Calculated properties

| crystal | space group | lab value | theory | result |
|---|---|---|---|---|
| chalcocyanite (CuSO4) | - | a = 8.396, b = 6.676, c = 4.827 Å (100 K, diffraction, on the paper's own axes) | GGA-PBE | lattice constant a 8.434 Å; lattice constant b 6.842 Å; lattice constant c 5.068 Å |
| alpha-Al2O3 | - | shear modulus 152 GPa (α (corundum), ceramic, 99.5% alumina, 3.87 g/cm3), Young's modulus 400 GPa (corundum), Poisson's ratio 0.22 (ceramic, sintered), C11 497.3 GPa (sapphire, single crystal), C12 163.97 GPa (trigonal, single crystal, 300 K), C13 110.9 GPa (single crystal, 300 K) | BEEF-vdW | isotropic shear modulus 146 GPa; isotropic Young's modulus 362 GPa; isotropic Poisson's ratio 0.239; elastic constant C11 453 GPa; elastic constant C12 149 GPa; elastic constant C13 105 GPa |
| FeI2 | P-3m1 | ordered moment 3.7 μB (CdI2 type, for Fe) | DFT-LDA | spin moment of Fe 0.00 μB |
| cubic CoSe2 | Pa-3 | a = 5.866 Å (pyrite) | vdW-DF2 | lattice constant a 6.140 Å |
| millerite (NiS) | R3m | volume 14.02 Å³/atom (diffraction) | PET-OMat (a learned potential that was trained on PBE), at its own relaxed structure and not DFT's | volume 14 Å³ per atom |
| alpha-AgGaO2 | R-3m | - | revPBE | formation energy -1.1 eV per atom |
| orthorhombic Sb2Se3 | - | smallest direct gap 1.17 eV (orthorhombic, 298 K) | PBE0 | computed least direct gap 2.14 eV |
| AuSe | C2/m | volume 23.02 Å³/atom (diffraction) | HSE | volume 28 Å³ per atom |